Cu1 Ni1 P1 [#216] by r²SCAN => unscreened Drude plasma energy 7.39 eV, lowest plasmon energy 20.13 eV, Q_LSP (−ε′/ε″) at 633 nm 0.76, solar-weighted absorptance of an optically thick sample 33 %, daylight transmittance of a 10 nm film 56 %, mean interband ε″ (800–2500 nm) 4.7
platinum dibismuthide [#58] by r2SCAN+rVV10 => unscreened Drude plasma energy 4.73 eV, lowest bare plasma energy over all polarisations 4.39 eV, lowest plasmon energy 10.89 eV, solar-weighted absorptance of an optically thick sample 38 %, daylight transmittance of a 10 nm film 14 %, spectral width of the hyperbolic regime 0.00 eV
Ba1 P2 Zn1 [#139] by r²SCAN => unscreened Drude plasma energy 3.68 eV, lowest bare plasma energy over all polarisations 0.17 eV, lowest plasmon energy 1.95 eV, extent of the optically clear region above the plasmon energy 0.00 eV, solar-weighted absorptance of an optically thick sample 55 %, daylight transmittance of a 10 nm film 72 %
Bi1 Ti4 Zn1 [#65] by r²SCAN => unscreened Drude plasma energy 3.14 eV, lowest bare plasma energy over all polarisations 2.45 eV, lowest plasmon energy 16.69 eV, solar-weighted absorptance of an optically thick sample 47 %, daylight transmittance of a 10 nm film 24 %, spectral width of the hyperbolic regime 0.00 eV
Cd1 Er1 Ga1 [#189] by r²SCAN => unscreened Drude plasma energy 1.80 eV, lowest bare plasma energy over all polarisations 1.31 eV, lowest plasmon energy 12.41 eV, solar-weighted absorptance of an optically thick sample 43 %, daylight transmittance of a 10 nm film 18 %, spectral width of the hyperbolic regime 0.00 eV
Ta4Nb4Ru [I4/mmm] by r²SCAN => unscreened Drude plasma energy 5.70 eV, lowest bare plasma energy over all polarisations 4.85 eV, lowest plasmon energy 14.30 eV, solar-weighted absorptance of an optically thick sample 34 %, daylight transmittance of a 10 nm film 16 %, spectral width of the hyperbolic regime 0.00 eV
C3 Sn1 Ti4 [#194] by r²SCAN => unscreened Drude plasma energy 3.50 eV, lowest bare plasma energy over all polarisations 2.98 eV, lowest plasmon energy 12.37 eV, solar-weighted absorptance of an optically thick sample 46 %, daylight transmittance of a 10 nm film 22 %, spectral width of the hyperbolic regime 0.00 eV
Cu1 Ga2 Zr6 [#189] by r²SCAN => unscreened Drude plasma energy 3.99 eV, lowest bare plasma energy over all polarisations 2.46 eV, lowest plasmon energy 15.88 eV, Q_LSP (−ε′/ε″) at 633 nm 0.03, solar-weighted absorptance of an optically thick sample 42 %, daylight transmittance of a 10 nm film 23 %
Ba1 In1 Sr1 Zn1 [#216] by r²SCAN => unscreened Drude plasma energy 4.11 eV, lowest plasmon energy 9.11 eV, Q_LSP (−ε′/ε″) at 633 nm 0.37, solar-weighted absorptance of an optically thick sample 38 %, daylight transmittance of a 10 nm film 30 %, mean interband ε″ (800–2500 nm) 28
Ga3 Ir2 Rh1 Zr3 [#189] by r²SCAN => unscreened Drude plasma energy 3.45 eV, lowest bare plasma energy over all polarisations 2.36 eV, lowest plasmon energy 17.13 eV, solar-weighted absorptance of an optically thick sample 47 %, daylight transmittance of a 10 nm film 17 %, spectral width of the hyperbolic regime 0.00 eV
Ru6ZnP4 [P-6m2] by r²SCAN => unscreened Drude plasma energy 2.98 eV, lowest bare plasma energy over all polarisations 2.43 eV, lowest plasmon energy 22.53 eV, solar-weighted absorptance of an optically thick sample 45 %, daylight transmittance of a 10 nm film 20 %, spectral width of the hyperbolic regime 0.00 eV
Cu1 La5 [#123] by r²SCAN => unscreened Drude plasma energy 3.06 eV, lowest bare plasma energy over all polarisations 2.00 eV, lowest plasmon energy 9.49 eV, Q_LSP (−ε′/ε″) at 633 nm 0.36, solar-weighted absorptance of an optically thick sample 35 %, daylight transmittance of a 10 nm film 21 %
Ag2 Au1 Ca4 Zn1 [#166] by r²SCAN => unscreened Drude plasma energy 5.35 eV, lowest bare plasma energy over all polarisations 5.17 eV, lowest plasmon energy 7.01 eV, Q_LSP (−ε′/ε″) at 633 nm 0.71, solar-weighted absorptance of an optically thick sample 29 %, daylight transmittance of a 10 nm film 51 %
Ag4 Al3 Ca2 Mg1 [#115] by r²SCAN => unscreened Drude plasma energy 5.74 eV, lowest bare plasma energy over all polarisations 5.16 eV, lowest plasmon energy 9.29 eV, Q_LSP (−ε′/ε″) at 633 nm 1.5, solar-weighted absorptance of an optically thick sample 22 %, daylight transmittance of a 10 nm film 41 %
Au1 Sc2 [#189] by r²SCAN => unscreened Drude plasma energy 1.97 eV, lowest bare plasma energy over all polarisations 1.85 eV, lowest plasmon energy 12.83 eV, Q_LSP (−ε′/ε″) at 633 nm 0.27, solar-weighted absorptance of an optically thick sample 48 %, daylight transmittance of a 10 nm film 39 %
Ga2 V1 Zr6 [#189] by r²SCAN => unscreened Drude plasma energy 2.68 eV, lowest bare plasma energy over all polarisations 2.53 eV, lowest plasmon energy 16.13 eV, Q_LSP (−ε′/ε″) at 633 nm 0.08, solar-weighted absorptance of an optically thick sample 41 %, daylight transmittance of a 10 nm film 23 %
In12 La4 Ru1 [#229] by r²SCAN => unscreened Drude plasma energy 3.24 eV, lowest plasmon energy 12.02 eV, Q_LSP (−ε′/ε″) at 633 nm 0.16, solar-weighted absorptance of an optically thick sample 37 %, daylight transmittance of a 10 nm film 19 %, mean interband ε″ (800–2500 nm) 43
B2 Co3 Nb1 [#191] by r²SCAN => unscreened Drude plasma energy 4.87 eV, lowest bare plasma energy over all polarisations 3.05 eV, lowest plasmon energy 16.93 eV, Q_LSP (−ε′/ε″) at 633 nm 0.14, solar-weighted absorptance of an optically thick sample 37 %, daylight transmittance of a 10 nm film 21 %
Pd1 Rh6 Ru1 [#123] by r²SCAN => unscreened Drude plasma energy 7.13 eV, lowest bare plasma energy over all polarisations 6.13 eV, lowest plasmon energy 9.03 eV, Q_LSP (−ε′/ε″) at 633 nm 1.1, solar-weighted absorptance of an optically thick sample 17 %, daylight transmittance of a 10 nm film 10 %
Rh6 Ru1 Zn1 [#123] by r²SCAN => unscreened Drude plasma energy 5.61 eV, lowest bare plasma energy over all polarisations 3.97 eV, lowest plasmon energy 8.69 eV, Q_LSP (−ε′/ε″) at 633 nm 0.90, solar-weighted absorptance of an optically thick sample 21 %, daylight transmittance of a 10 nm film 10 %
PtAuTe4 [C2/m] by r2SCAN+rVV10 => unscreened Drude plasma energy 4.79 eV, lowest bare plasma energy over all polarisations 3.45 eV, lowest plasmon energy 18.10 eV, Q_LSP (−ε′/ε″) at 633 nm 0.91, solar-weighted absorptance of an optically thick sample 28 %, daylight transmittance of a 10 nm film 21 %
Al4 Ca2 Pd1 Pt3 [#115] by r²SCAN => unscreened Drude plasma energy 4.55 eV, lowest bare plasma energy over all polarisations 3.69 eV, lowest plasmon energy 11.44 eV, Q_LSP (−ε′/ε″) at 633 nm 1.1, solar-weighted absorptance of an optically thick sample 29 %, daylight transmittance of a 10 nm film 37 %
Au1 Ca2 N1 Ni1 [#123] by r²SCAN => unscreened Drude plasma energy 3.60 eV, lowest bare plasma energy over all polarisations 2.71 eV, lowest plasmon energy 8.35 eV, solar-weighted absorptance of an optically thick sample 48 %, daylight transmittance of a 10 nm film 35 %, spectral width of the hyperbolic regime 0.00 eV
Ba2Hg3Sn [Cm] by r²SCAN => unscreened Drude plasma energy 2.39 eV, lowest bare plasma energy over all polarisations 1.81 eV, lowest plasmon energy 8.68 eV, Q_LSP (−ε′/ε″) at 633 nm 0.08, solar-weighted absorptance of an optically thick sample 46 %, daylight transmittance of a 10 nm film 26 %
La3 Pd4 Zn2 [#12] by r²SCAN => unscreened Drude plasma energy 3.40 eV, lowest bare plasma energy over all polarisations 2.93 eV, lowest plasmon energy 11.06 eV, Q_LSP (−ε′/ε″) at 633 nm 0.31, solar-weighted absorptance of an optically thick sample 42 %, daylight transmittance of a 10 nm film 38 %
NbSe2 [R-3m] by r2SCAN+rVV10 => unscreened Drude plasma energy 4.04 eV, lowest bare plasma energy over all polarisations 1.79 eV, lowest plasmon energy 20.41 eV, solar-weighted absorptance of an optically thick sample 56 %, daylight transmittance of a 10 nm film 67 %, spectral width of the hyperbolic regime 0.44 eV; vs observed: NbSe2 (P63/mmc): plasma energy = 1.21 eV (along c, from the integrated optical conductivity, on a single crystal)
Pd6GaAl5 [Immm] by r²SCAN => unscreened Drude plasma energy 7.78 eV, lowest bare plasma energy over all polarisations 7.62 eV, lowest plasmon energy 18.15 eV, Q_LSP (−ε′/ε″) at 633 nm 4.7, solar-weighted absorptance of an optically thick sample 25 %, daylight transmittance of a 10 nm film 70 %
Ga4 La3 Zn4 [#71] by r²SCAN => unscreened Drude plasma energy 3.21 eV, lowest bare plasma energy over all polarisations 2.39 eV, lowest plasmon energy 12.93 eV, solar-weighted absorptance of an optically thick sample 45 %, daylight transmittance of a 10 nm film 25 %, spectral width of the hyperbolic regime 0.00 eV
Au1 Cu4 Zn8 [#139] by r²SCAN => unscreened Drude plasma energy 5.66 eV, lowest bare plasma energy over all polarisations 5.48 eV, lowest plasmon energy 12.70 eV, Q_LSP (−ε′/ε″) at 633 nm 0.71, solar-weighted absorptance of an optically thick sample 25 %, daylight transmittance of a 10 nm film 13 %
SrNiGa3 [Cmcm] by r²SCAN => unscreened Drude plasma energy 4.03 eV, lowest bare plasma energy over all polarisations 3.74 eV, lowest plasmon energy 12.75 eV, Q_LSP (−ε′/ε″) at 633 nm 0.39, solar-weighted absorptance of an optically thick sample 38 %, daylight transmittance of a 10 nm film 29 %
As1 Au1 V6 [#200] by r²SCAN => unscreened Drude plasma energy 1.44 eV, lowest plasmon energy 17.75 eV, solar-weighted absorptance of an optically thick sample 39 %, daylight transmittance of a 10 nm film 14 %, mean interband ε″ (800–2500 nm) 48
Bi2 Ge1 Pd8 [#71] by r²SCAN => unscreened Drude plasma energy 4.52 eV, lowest bare plasma energy over all polarisations 3.58 eV, lowest plasmon energy 12.40 eV, Q_LSP (−ε′/ε″) at 633 nm 0.33, solar-weighted absorptance of an optically thick sample 39 %, daylight transmittance of a 10 nm film 30 %